DFT results

r²SCAN+rVV10 run on LuTe3 [Cmcm, #63] finished: elastic tensor component C44 = 14.3 GPa, elastic tensor component C55 = 54.7 GPa, elastic tensor component C66 = 15.8 GPa
r2SCAN run on La2CuN [Cmcm] finished: Im ε_inter at ħω = 3 eV = 8.2, Im ε_inter at ħω = 5 eV = 6.1
r2SCAN run on Y2Pt5Ga [I4mm] finished: DOS at the Fermi level = 0.28 per eV per atom
r²SCAN+rVV10 run on AlBiCl4S [I-4, #82] finished: electric field gradient Vzz at Bi = -30.5 ×10²¹ V/m², EFG asymmetry (Bi) = 0.16, size of the Bi NMR quadrupolar coupling CQ = 311 MHz, highest NQR transition frequency for Bi = 51.8 MHz, electric field gradient Vzz at Al = -1.17 ×10²¹ V/m², EFG asymmetry (Al) = 0.98
r²SCAN with spin–orbit coupling run on Sr2B5O9(OH)·H2O [P1, #1] finished: hole-band spin splitting = 0.00 meV, SOC-induced conduction-band spin splitting = 0.00 meV
r2SCAN run on B2MoRu5Sc2 [P4/mbm, #127] finished: number of 2p electrons per boron atom in filled states = 2.4, barycentre of the filled part of the B 2p band referenced to the Fermi energy = -3.97 eV
r2SCAN run on GaMgSr2 [P4/mmm, #123] finished: mean Bader effective charge QB of Sr = 1.21 e, mean Bader effective charge QB of Mg = -0.83 e, mean Bader effective charge QB of Ga = -1.58 e
r²SCAN+rVV10 shifted to the HSE06 gap run on C6H16ClN [P31c, #159] finished: direct absorption onset at α = 1 μm⁻¹ = 7.35 eV, calculated absorption onset energy minus bandgap = 0.23 eV, direct absorption onset at α = 10 μm⁻¹ = 7.40 eV, linear absorption coefficient (direct transitions, 589 nm) = 0.00 per μm, theoretical maximum power conversion efficiency of a 0.5 μm thick solar cell from direct absorption = 0.0 %
r2SCAN run on BiCrGaO6 [P4_2nm, #102] finished: linear pressure coefficient of Eg = 3.1 meV/GPa, calculated slope of Eg versus the natural logarithm of volume = -0.62 eV, calculated V(∂Eg^dir/∂V) = -0.92 eV, d ln μ/d ln V of the magnetic moment μ = 0.40, K = 202 GPa
r²SCAN+rVV10 run on C6H20I4N2O2Pb [P2_1/c, #14] finished: ΔHf = -0.4 eV per atom
r²SCAN+rVV10 run on CeNa3Pr2S6 [C2/m, #12] finished: nearest-neighbour Ce–S distance = 2.86 Å, nearest-neighbour Pr–S distance = 2.87 Å, nearest-neighbour Na–S distance = 2.94 Å
r2SCAN run on Ni6Sb2P [P-62m] finished: mean Bader effective charge QB of Ni = 0.06 e, mean Bader effective charge QB of Sb = 0.04 e, mean Bader effective charge QB of P = -0.41 e
r2SCAN run on Ba2GeIn4Zn3 [P-4m2, #115] finished: calculated E_gap = 0.0 eV
r2SCAN run on NiSc5Zn4 [P4/mmm, #123] finished: mean Bader atomic volume of scandium = 12.0 Å^3, mean Bader atomic volume of nickel = 22.5 Å^3, mean Bader atomic volume of zinc = 24.1 Å^3
r²SCAN+rVV10 run on C2H5N4O3PZn [P2_1/c, #14] finished: elastic tensor component C46 = 6.6 GPa
r2SCAN run on FeGe [Pnma, #62] finished: shear modulus = 70.1 GPa, elastic modulus (E) = 178 GPa, Poisson's ratio (μ) = 0.27, theoretical density = 7.72 g/cm³, K = 131 GPa, A^U = 1.5 [measured: FeGe (cubic B20, P213): bulk modulus = 130 GPa (295 K, high-pressure synchrotron powder diffraction)]
r²SCAN+rVV10 run on In3La2SnTe6 [C2/m, #12] finished: number of 5s electrons per tin atom in filled states = 1.9, barycentre of the filled part of the Sn 5s band referenced to the Fermi energy = -6.02 eV, number of 5p electrons per tin atom in filled states = 1.9, number of 5s electrons per tellurium atom in filled states = 1.7, barycentre of the filled part of the Te 5s band referenced to the Fermi energy = -10.92 eV, number of 5p electrons per tellurium atom in filled states = 4.4
r²SCAN+U run on ZnCrF5 [C2/c] finished: net magnetic moment μ = 0.4 μB per atom
r²SCAN with spin–orbit coupling run on BiCuOS [P4/nmm, #129] finished: hole-band spin splitting = 0.00 meV, k-linear spin-splitting coefficient of the valence band = 0.00 eV Å, SOC-induced conduction-band spin splitting = 0.00 meV, k-linear conduction-band spin-splitting coefficient = 0.00 eV Å
r²SCAN+U run on NbVF6 [P-1] finished: E_above_hull = 5 meV/atom, theoretical density = 3.70 g/cm³
r2SCAN run on Ge5Ir3Tb2 [Ibam, #72] finished: nearest-neighbour Ir–Ge distance = 2.37 Å, nearest-neighbour Tb–Ge distance = 2.96 Å
r2SCAN run on GaPt6Ta [P4/mmm, #123] finished: elastic tensor component C11 = 355 GPa, elastic tensor component C12 = 208 GPa, elastic tensor component C13 = 202 GPa, elastic tensor component C33 = 343 GPa, elastic tensor component C44 = 104 GPa, elastic tensor component C66 = 119 GPa
r2SCAN run on B4Fe3Mn [Pm, #6] (remark: metallic, and in good metals electrons carry most of the heat) finished: B/G ratio = 1.28, longitudinal sound velocity vL = 8.13 km/s, shear-wave speed cs = 5.03 km/s, average elastic wave velocity vm = 5.54 km/s, Debye temperature (ΘD) = 817 K, minimal lattice thermal conductivity (k_min) = 2.5 W m-1 K-1
r2SCAN run on CoGa2Mg8 [C2/m, #12] finished: number of 3d electrons per cobalt atom in filled states = 8.0, barycentre of the filled part of the Co 3d band referenced to the Fermi energy = -2.16 eV, number of 4s electrons per gallium atom in filled states = 1.7, barycentre of the filled part of the Ga 4s band referenced to the Fermi energy = -6.37 eV, number of 4p electrons per gallium atom in filled states = 3.8, barycentre of the filled part of the Ga 4p band referenced to the Fermi energy = -2.42 eV
r²SCAN+U run on CaNi2O6Te [R3, #146] finished: modulus of the Ni atomic spin moment with SO coupling = 1.68 μ_B
r2SCAN run on FeNiPd6 [P4/mmm, #123] finished: nearest-neighbour Fe–Pd distance = 2.71 Å, nearest-neighbour Ni–Pd distance = 2.72 Å, distance between nearest palladium atoms = 2.72 Å
r2SCAN run on Ag2BiCa5 [I4/mcm, #140] finished: shear modulus = 16.7 GPa, elastic modulus (E) = 42.8 GPa, Poisson's ratio (μ) = 0.28, theoretical density = 4.26 g/cm³, K = 32.1 GPa, A^U = 0.63
r2SCAN run on O5PPuRb [C2/c, #15] finished: electron effective mass me* along the c direction = 1.4 m_0
r2SCAN run on CuPtZn [Imm2, #44] (remark: metallic, and in good metals electrons carry most of the heat) finished: B/G ratio = 3.60, longitudinal sound velocity vL = 4.29 km/s, shear-wave speed cs = 1.93 km/s, average elastic wave velocity vm = 2.18 km/s, Debye temperature (ΘD) = 272 K, minimal lattice thermal conductivity (k_min) = 0.80 W m-1 K-1
r²SCAN+rVV10 run on C11H11Br2NO5 [P-1, #2] finished: mean Bader atomic volume of carbon = 8.4 Å^3, mean Bader atomic volume of hydrogen = 6.0 Å^3, mean Bader atomic volume of oxygen = 14.5 Å^3, mean Bader atomic volume of nitrogen = 12.3 Å^3, mean Bader atomic volume of bromine = 34.6 Å^3
r²SCAN+rVV10 run on La2OY2 [P4/mmm, #123] finished: DOS at the Fermi level = 0.72 per eV per atom
r²SCAN+rVV10 run on Au3NbSe2Te2 [Cmm2, #35] finished: mean Bader atomic volume of gold = 26.6 Å^3, mean Bader atomic volume of niobium = 15.0 Å^3, mean Bader atomic volume of tellurium = 35.7 Å^3, mean Bader atomic volume of selenium = 30.4 Å^3